CdKGeAs2 (space group P-1) by r2SCAN => volume 26.7 Å³ per atom [measured: volume = 26.13 Å³/atom (173 K, diffraction)]
Mg$_3$CaO$_4$(110) slab (space group Pm$\bar{3}$m, #221) by r²SCAN+rVV10 => surface energy 1.30 J/m²
LiYF$_4$ (yttrium lithium fluoride) (space group I4$_1$/a, #88) by HSE06 => calculated least direct gap 10.42 eV [measured: band gap = 10.0 eV (scheelite)]
ScLa$_3$O$_6$ (space group Ia$\bar{3}$, #206) by r2SCAN => calculated band gap 2.92 eV
ZnInGaO$_4$ (indium gallium zinc oxide) (space group R3m, #160) by r2SCAN => density 6.40 g/cm³, energy above competing phases 22 meV/atom, cohesive energy 4.46 eV/atom [measured: ZnInGaO4 (amorphous): density = 5.9 g/cm³ (film, X-ray reflectivity)]
V$_4$Si$_4$O$_{13}$ (space group P$\bar{1}$, #2) by r²SCAN+U => energy of formation -2.73 eV per atom
NaLi2Sb (space group Fm-3m), (111) surface by r²SCAN+rVV10 => ionization potential 2.60 eV
CuAg$_2$SbSe$_4$ (space group I$\bar{4}$, #82) by r²SCAN+rVV10 => net moment 0.00 μB per atom
Ca$_3$GeN$_3$ (space group R$\bar{3}$, #148) by HSE06 => calculated least direct gap 1.68 eV, calculated band gap with spin-orbit coupling 1.26 eV
In$_2$ZnAs$_2$Se (space group Imm2, #44) by r2SCAN => calculated least direct gap 0.56 eV
Sc5Se2 (space group C2/c), face: (1 1 0) by r2SCAN => mean surface energy of the equilibrium shape 1.05 J/m², share of the equilibrium shape on its main form of face 17 %, flatness of the equilibrium shape 1.03, elongation of the equilibrium shape 1.1, sphericity of the equilibrium shape 0.96, formation energy of a 5 nm particle -0.791 eV per atom
AlAuNi$_2$(110) slab (space group P4/mmm, #123), spin polarization neglected by r2SCAN => work function 4.91 eV
CdAlSbSe (space group Pca21) by r²SCAN+rVV10 => net moment 0.00 μB per atom
Ni2Ir (space group Immm), (001) surface by r2SCAN => surface energy 2.21 J/m²
RhNi$_2$Ti (space group P4/mmm, #123) by r2SCAN => volume 12.3 Å³ per atom
stibioclaudetite (SbAsO$_3$) by HSE06+D3 => calculated band gap 4.46 eV
Bi$_2$O$_6$S (space group C2/c, #15) by r²SCAN+rVV10 => calculated band gap 3.32 eV
Er$_2$(SeO$_3$)$_3$ (erbium selenite) (space group P$\bar{1}$, #2) by r2SCAN => volume 14.9 Å³ per atom [measured: volume = 14.99 Å³/atom (diffraction)]
MgAg$_2$SiTe$_4$(001) slab (space group I$\bar{4}$2m, #121) by r2SCAN => ionization potential 5.13 eV
SnRh$_5$Ti$_2$ (space group Pbam, #55) by r²SCAN+rVV10 => shear modulus 112 GPa, Young's modulus 287 GPa
Sn$_7$RhAg$_{16}$Te$_8$S$_{16}$ (space group P1, #1) by r²SCAN+rVV10 => largest atomic moment 0.28 μB, magnetisation 0.00 T, lead of parallel spins over the best other order -10 meV per magnetic atom
MoTi$_3$C$_3$ (space group Cmcm, #63), H interstitial (H$_{\mathrm{i}}$) by r2SCAN => binding energy of one added H atom 0.55 eV, volume that one added H atom takes up 0.6 Å³, change of the cell's net moment with one H atom added 0.00 μB
ordered In$_2$Sn$_{0.25}$Si$_{1.75}$O$_7$ (space group Cm, #8) by r²SCANh => volume 12.2 Å³ per atom
Ti$_2$SrAs$_2$O (space group P4/mmm, #123) by r2SCAN => largest atomic moment 0.37 μB, magnetisation 0.00 T, size of the spin polarisation at Fermi level 0.00 %, lead of parallel spins over the best other order -16 meV per magnetic atom
HfCu$_2$Sr$_2$S$_5$ (space group C2/m, #12) by r2SCAN => energy of formation -1.63 eV per atom
Ag7CuAl8O16 (space group P-6m2) by HSE06 => volume 10.9 Å³ per atom
Mg$_2$As$_2$O$_7$·2H$_2$O (space group P2$_1$/c, #14), N interstitial (N$_{\mathrm{i}}$) by r2SCAN (remark: with one O atom pushed out of its site, with the framework broken) => binding energy of one added N atom -3.65 eV
ordered Ba$_2$Hf$_{0.875}$Ti$_{0.125}$O$_4$ (space group P4/mmm, #123) by PBE0 => net moment 0.00 μB per atom
BaInBi (space group P3m1), (11-20) surface by r2SCAN (remark: on (11−20), C next to Ba, O to Ba and In) => energy of CO2's fragments side by side in r2SCAN 0.06 eV
Ta2Fe3Ga (space group P63/mmc) by r2SCAN => density 12.14 g/cm³, energy above competing phases -37 meV/atom, cohesive energy 5.67 eV/atom, states at Fermi level 0.69 per eV per atom
L21 InCu$_2$Ce by r2SCAN (remark: the magnetic order is undecided) => largest atomic moment 0.79 μB, magnetisation 0.13 T, size of the spin polarisation at Fermi level 63 %, lead of parallel spins over the best other order 0.0 meV per magnetic atom [measured: ordered moment = 0.4 μB (single crystal, for Ce, neutron scattering)]
NbTe$_3$ (space group Cmcm, #63), scheme: MBD-FI, parts: layers by HSE06+TS (on r²SCAN+D4's structures) => exfoliation energy in HSE06+TS 35.0 meV/Å²